Calculated properties

compound, symmetry, case, method, result, observed
Mo2ZrCN2, P3m1, -, BLYP, DOS near E_F (about ±0.2 eV) 0.517 states/eV per atom, -
V2Rh2ZnIn, P4mm, -, HSE06, average volume per atom 15 A^3/atom, -
antifluorite lithia, -, -, HSE06, calculated energy band gap 6.7 eV, band gap 8.0 eV
HfZr2Ti6CN2, Cm, -, r²SCAN+D3(BJ)-ATM+SOC, DOS near E_F (about ±0.4 eV) 0.628 states/eV per atom; mixing energy relative to Zr3Ti6CN2 and Hf3Ti6CN2 in the C2/m structure -0.845 meV per atom, -
ZrNbSn, I4/mmm, +1% biaxial strain parallel to (110), r²SCAN, cell parameter a 4.058 Å; length of lattice vector c 15.73 Å; ρ 7.769 g/cm3; mean nearest-neighbour (NN) spacing 2.890 Å; shortest Sn–X distance (X in the first shell) 2.911 Å; distance from Sn to its farthest first-shell neighbor 2.989 Å, -
CsKRbIrH6, F-43m, -, LDA, formation energy from the elements -0.5 eV/atom, -
BaAuSn, P63/mmc, +1.5% biaxial strain in the (11-20) plane, r²SCAN, average volume per atom 33 A^3/atom, -
ScGeSbSe4, R3m, -, HSE06, calculated energy band gap 0.5 eV, -